DFT results

| compound | symmetry | method | volume [Å³ per atom] | experiment |
|---|---|---|---|---|
| ordered BiIn0.5Ga0.5O3 | P-6m2, no. 187 | PET-OMat-S (machine-learned potential) | 14.8 | - |
| LaScO3 | P3m1 | revPBE | 14.6 | LaScO3 (Pnma): volume 13.31 Å³/atom (diffraction) |